Dy2Ga3Ir in P6_3/mmc, no. 194; PBEsol+DMFT at 600 K with a fixed double counting, paramagnetic (remark: 4f levels left out; 4f moments left out); gap in the paramagnetic DMFT spectral function: 0.0 eV; m*/m_band (DMFT): 1.02; Sommerfeld coefficient γ per formula unit from DMFT: 7.3 mJ/(mol K²); DMFT local moment μ_loc (instantaneous): 1.312 μB; long-time μ_loc (DMFT): 0.06 μB
TbFe2Al in P-3m1; r2SCAN; bulk modulus K: 93 GPa
CrO6SmTe in P-31c, no. 163; HSE06 (remark: 4f moments left out); highest magnetic moment on any atom: 2.45 μB; saturation magnetic polarisation Js: 0.00 T; energy of the lowest non-ferromagnetic order relative to the ferromagnetic state: -4 meV per magnetic atom
BaPd3P2 in C2/m, (100) surface; r2SCAN; E_vac − EF: 4.06 eV
MnNi6Zn in P4/mmm; PBEsol+DMFT at 600 K with a fixed double counting, paramagnetic; gap in the paramagnetic DMFT spectral function: 0.0 eV; largest instantaneous local magnetic moment along one axis from DMFT: 3.56 μB; largest persistent on-site moment along one axis in the paramagnetic DMFT solution: 3.34 μB
TiGeO4 in Cmmm, temperature: 300, carriers: electrons, doping: 19; r2SCAN; calculated fundamental gap including spin–orbit effects: 1.70 eV
Br2Cl2Mo in P2/c, no. 13; r2SCAN+D4; volumetric mass density: 3.86 g/cc; energy above the convex hull of competing phases: 6 meV/atom
GaAs (gallium arsenide); r2SCAN; volumetric mass density: 5.28 g/cc; energy above the convex hull of competing phases: -454 meV/atom; E_coh per atom: 3.31 eV atom⁻¹ [expt.: density = 5.31 g/cm³ (crystalline), cohesive energy = 3.26 eV per atom (bulk 3D crystal)]
Mn6NiPdN2 in P4/mmm; r2SCAN; r2SCAN saturation magnetization μ_0M_s: 0.02 T
BeO3Sr2 in Cmce, no. 64; r2SCAN; formation energy: -2.97 eV atom⁻¹
iron metagermanate clinopyroxene; r2SCAN+U; energy gain of the lowest magnetic state found (collinear or noncollinear) over the trial's own order: 0.0 meV per magnetic atom; non-collinear energy gain ΔE at fixed cell and atomic positions: 0.0 meV per magnetic atom; energy lowering from the most stable collinear to a non-collinear spin structure: 0.0 meV per magnetic atom; energy lowering from the most stable planar or collinear to a non-coplanar spin structure: 0.0 meV per magnetic atom; energy of the FM state above the lowest magnetic order (collinear or noncollinear): 3 meV per magnetic atom; magnetisation with non-collinear order allowed: 0.00 T
TiTaSb in I4/mmm, (001) surface; r2SCAN; specific surface energy: 0.70 J/m²
BaCaTe4 in I422; HSE06; calculated minimum direct band gap: 1.90 eV
Ba2S3 in C2/m, no. 12; r2SCAN+rVV10; bulk modulus K: 45 GPa
SrB4O7 (strontium tetraborate) in Pmn2_1, no. 31; HSE06; calculated bandgap: 9.22 eV [expt.: optical gap = 10.33 eV (orthorhombic Pmn21, optical absorption edge)]
B4Cr3 in Immm, no. 71; r2SCAN; atomic volume: 8.2 Å³ per atom [expt.: volume = 8.20 Å³/atom (diffraction)]